Simulation summary

formula, case, functional, ionization potential [eV], experiment
3C-gallium monophosphide (110) surface, 3.9 Å thick, HSE06@PBE, 6.07, ionisation energy 6.01 eV ((110) face)